DFT results

DFT-PBEsol gives Bi2AsSeCl (space group No. 119) (at 1 GPa) a volume of 26.5 Å³ per atom.

MS0 predicts that ZrSe (space group P-62m) has a volume of 22.6 Å³ per atom.

DFT-PBEsol gives WAu4 (space group No. 166) a volume of 16.6 Å³ per atom.

r2SCAN+D3(BJ) predicts that C18H14N2O2Se2 (space group No. 14) has a volume of 10.0 Å³ per atom.

DFT-PBEsol gives cubic lanthanum titanium trioxide (space group No. 221) (at 4 GPa) a volume of 11.7 Å³ per atom. In experiments on LaTiO3 (Pm-3m) at ambient pressure, the volume is 12.05 Å³/atom (diffraction).

DFT-PBEsol predicts that MnFe3Co3Pt (space group Pmm2) (+1.6% biaxial strain in the (010) plane) has a volume of 11.8 Å³ per atom.

PET-OMat-S (machine-learned potential) gives RbCd4P2As (space group No. 166) a volume of 26.9 Å³ per atom.

DFT-PBEsol predicts that Fe3Pt2Co5 (space group No. 123) has a volume of 11.7 Å³ per atom.

EAM (force field) predicts that TaPd (space group No. 129) (+1% uniaxial strain along [100]) has a volume of 17.2 Å³ per atom.

SevenNet-0 (machine-learned potential) predicts that AgCuS (space group Cmcm) (-2% biaxial strain in the (001) plane) has a volume of 18.9 Å³ per atom. In the lab, unstrained AgCuS (Cmcm) shows a volume of 18.00 Å³/atom (diffraction).

CHGNet 0.3.0 (machine-learned potential) predicts that In2O3 (space group P63mc) (at 12 GPa) has a volume of 12.1 Å³ per atom. Experimentally, In2O3 (R-3c) at ambient pressure has a volume of 12.61 Å³/atom (diffraction).

r2SCAN+D3(BJ)-ATM predicts that C8H6N2S6 (space group No. 14) has a volume of 13.6 Å³ per atom. Measurements on C8H6N2S6 (P21/c) find a volume of 13.60 Å³/atom (150 K, diffraction).

EAM (force field) gives Co2Al5 (space group P63/mmc) (-0.8% biaxial strain in the (11-20) plane) (remark: doubtful: the cells may differ in a second way, such as a distortion that only some of them made, so their differences needn't come from the stated change) a volume of 13.9 Å³ per atom. Experimentally, unstrained Co2Al5 (P63/mmc) has a volume of 13.67 Å³/atom (diffraction).

rVV10 predicts that C16H11ClO (space group No. 1) (-1% biaxial strain in the (001) plane) has a volume of 9.8 Å³ per atom. In experiments on unstrained C16H11ClO (P1), the volume is 10.22 Å³/atom (100 K, diffraction).

DFT-r2SCAN predicts that ordered Mg0.5Zn1.5LaAl2 (space group No. 115) has a volume of 20.8 Å³ per atom.

MACE-MPA-0 (machine-learned potential) predicts that SrBaHfVO6 (space group F-43m) has a volume of 13.4 Å³ per atom.

HSE03+SOC predicts that CoGa2Al6 (space group No. 189) has a volume of 15.8 Å³ per atom.

DFT-PBEsol predicts that AuSnSb (space group F-43m) has a volume of 25.3 Å³ per atom.

SG4 gives Li2ZnBr2I2 (space group No. 1) (+2% uniaxial strain along [010]) a volume of 30.8 Å³ per atom.

HSEsol gives Pb4HgSeTe4 (space group No. 107) a volume of 31.1 Å³ per atom.

PET-OMat-S (machine-learned potential) predicts that ordered MoSn0.5Ge0.5 (space group No. 160) has a volume of 17.4 Å³ per atom.

SevenNet-l3i5 (machine-learned potential) gives RbKOsO2F4 (space group Cm) (at 4 GPa) a volume of 14.6 Å³ per atom.

DFT-PBEsol gives ZrMnZn3Hg (space group No. 160) (+1.6% uniaxial strain along [0001]) a volume of 15.9 Å³ per atom.

MACE-MPA-0 (machine-learned potential) gives SrIn5O8 (space group No. 216) a volume of 15.4 Å³ per atom.